* Nb<sub>2</sub>MnS<sub>6</sub> in C2/m, No. 12, T/K = 600: r2SCAN+rVV10 lattice thermal conductivity 7.9 W/(m K), isotopically pure lattice thermal conductivity 7.9 W/(m K), lattice thermal conductivity in 100 nm grains 5.2 W/(m K), lattice thermal diffusivity 3.8 mm²/s, isochoric heat capacity 2.06 MJ/(m³ K), heat capacity weighted anharmonic linewidth percent of frequency 2.2
* Ag2CuTaS4 in Pmn21, at 300 K: DFT-r2SCAN lattice thermal conductivity 0.56 W/(m K), isotopically pure lattice thermal conductivity 0.56 W/(m K), lattice thermal conductivity in 100 nm grains 0.47 W/(m K), lattice thermal diffusivity 0.32 mm²/s, isochoric heat capacity 1.76 MJ/(m³ K), heat capacity weighted anharmonic linewidth percent of frequency 6.2
* CaGa2As2 in P63/mmc, at 600 K: DFT-r2SCAN lattice thermal conductivity (a) 3.8 W/(m K), lattice thermal conductivity (b) 3.8 W/(m K), lattice thermal conductivity (c) 2.9 W/(m K)
* La6IrO12 in R-3, at 300 K: DFT-r2SCAN lattice thermal conductivity 4.0 W/(m K), isotopically pure lattice thermal conductivity 4.0 W/(m K), lattice thermal conductivity in 100 nm grains 2.7 W/(m K), lattice thermal diffusivity 1.9 mm²/s, isochoric heat capacity 2.16 MJ/(m³ K), heat capacity weighted anharmonic linewidth percent of frequency 2.5
* PdSrTeO<sub>6</sub> in P312, No. 149, T/K = 600: DFT-r2SCAN lattice thermal conductivity 4.8 W/(m K), isotopically pure lattice thermal conductivity 4.8 W/(m K), lattice thermal conductivity in 100 nm grains 3.8 W/(m K), lattice thermal diffusivity 1.8 mm²/s, isochoric heat capacity 2.70 MJ/(m³ K), heat capacity weighted anharmonic linewidth percent of frequency 1.7
* CuInTe2 in I-42d, at 300 K: r2SCAN+rVV10 lattice thermal conductivity (a) 8.1 W/(m K), lattice thermal conductivity (b) 8.1 W/(m K), lattice thermal conductivity (c) 7.7 W/(m K); vs experimental value: thermal conductivity = 5.9 W/(m K) (300 K, less the electrons' part, lattice part), thermal conductivity = 5.64 W/(m K) (polycrystal, 295 K, less the electrons' part, laser flash)
* Sc<sub>2</sub>Cu<sub>2</sub>Ge<sub>4</sub>O<sub>13</sub> in P2<sub>1</sub>/m, No. 11, T/K = 600: DFT-r2SCAN lattice thermal conductivity (a) 1.7 W/(m K), lattice thermal conductivity (b) 1.9 W/(m K), lattice thermal conductivity (c) 2.7 W/(m K)
* MgCuO2 in #141, at T = 600 K: DFT-r2SCAN lattice thermal conductivity (a) 10 W/(m K), lattice thermal conductivity (b) 10 W/(m K), lattice thermal conductivity (c) 3.9 W/(m K)